{"formula": "TaWMo3", "sg": "I4mm, No. 107", "xc": "AM05", "density of states within about 0.4 eV of the Fermi energy [states/eV per atom]": 0.444}
{"formula": "Ge4Si5C3", "sg": "P3m1", "xc": "HSE06", "density of states within about 0.4 eV of the Fermi energy [states/eV per atom]": 0.120}
{"formula": "BaSr2GaO4F", "sg": "I4/mcm", "xc": "ωB97X", "calculated maximum bandgap in the neighbourhood of the Fermi energy [eV]": 10.84, "calculated gap between the highest occupied and lowest unoccupied levels [eV]": 10.84}
{"formula": "Sr3Mg3Ga8", "sg": "C2/m, No. 12", "case": "Zn-for-Ga substitution (Zn_{Ga}) (5-fold site), 1 in 16", "xc": "r²SCAN", "density of states within about 0.4 eV of the Fermi energy [states/eV per atom]": 0.284}
{"formula": "Sc4SiTe3", "sg": "P2/c, No. 13", "case": "Se-for-Te substitution (Se_{Te}) (site 1 of 3), 1 in 12", "xc": "LDA", "density of states within about 0.4 eV of the Fermi energy [states/eV per atom]": 0.475}
{"formula": "BaCaSn", "sg": "Pnma, No. 62", "xc": "MS1", "remark": "doubtful: it includes the strain energy of another functional's geometry", "formation energy [eV atom⁻¹]": -0.71}
{"formula": "Nb2Co3Sn", "case": "thin (10-10)-oriented layer, about 9 Å thick (on the ordered crystal's own axes), with Ni for the outermost Co", "xc": "PBEsol", "work function φ [eV]": 4.36}
{"formula": "Ti5CuAl4", "sg": "P4/mmm, No. 123", "case": "neutral Al vacancy (V_{Al}) (site 1 of 2), 40-atom cell, from the pure elements", "xc": "r2SCAN+rVV10", "formation energy [eV]": 3.19}
{"formula": "Li3TaO4", "sg": "C2/m, No. 12", "case": "neutral O vacancy (V_{O}) (next to 5 Li and 1 Ta), 48-atom cell", "experimental value": "undoped Li3TaO4 (alloy, Fm-3m): band gap 4.65 eV", "xc": "revPBE0", "remark": "doubtful: the moment doesn't fit the electron count, so bands are partly filled on this k-mesh", "calculated maximum bandgap in the neighbourhood of the Fermi energy [eV]": 3.234, "calculated gap between the highest occupied and lowest unoccupied levels [eV]": 0.000, "net spin magnetic moment per cell [Bohr magnetons]": 1, "maximum local spin moment [Bohr magnetons]": 0.206}
{"formula": "Y2CrMoCSi2(010)", "sg": "Cm, No. 8", "case": "3.7 Å film", "xc": "PBEsol", "surface energy σ [J m⁻²]": 2.14}
{"formula": "ScBiSe(110)", "sg": "P4/nmm, No. 129", "case": "5.4 Å film", "xc": "r²SCAN", "mean nearest-neighbour distance [angstrom]": 2.770, "separation of the film's two opposite outermost atomic planes [angstrom]": 3.078, "smallest interatomic separation [angstrom]": 2.637}
{"formula": "FeCoSi(10-10)", "sg": "P-62m, No. 189", "case": "5.1 Å film", "xc": "PBEsol", "total magnetic moment per atom [Bohr magnetons per atom]": 0.95}
{"formula": "BeCdSe2", "sg": "Pmn21, No. 31", "xc": "PET-MAD-S 1.6 (machine-learned potential)", "B_0 [GPa]": 58}
{"formula": "ordered PtS0.5Se1.5", "case": "Sb-for-Se substitution (Sb_{Se}) (site 5 of 6) in a sheet, 16.7% Sb", "xc": "MVS", "remark": "doubtful", "work function φ [eV]": 6.28}
{"formula": "MgGa2Te4", "sg": "R-3m, No. 166", "case": "I-for-Te substitution (I_{Te}) (3-fold site), 6.25% I", "xc": "r²SCAN", "calculated gap between the highest occupied and lowest unoccupied levels [eV]": 0.000}
{"formula": "TiMoC", "sg": "R3m", "case": "B substituting for C (site 2 of 2), 1 in 8", "xc": "HSE06", "density of states within about 0.4 eV of the Fermi energy [states/eV per atom]": 0.516}